Benchmark for TiNiSn (F-43m)

### Volume
| source | value | notes |
|---|---|---|
| lab | 17.44 Å³/atom | diffraction |
| lab | 17.47 Å³/atom | diffraction |
| LAK | 17.96 Å³/atom | calculated |

### Density
| source | value | notes |
|---|---|---|
| lab | 7.14 g/cm³ | AgAsMg type, powder, X-ray density |
| LAK | 6.94 g/cm³ | calculated |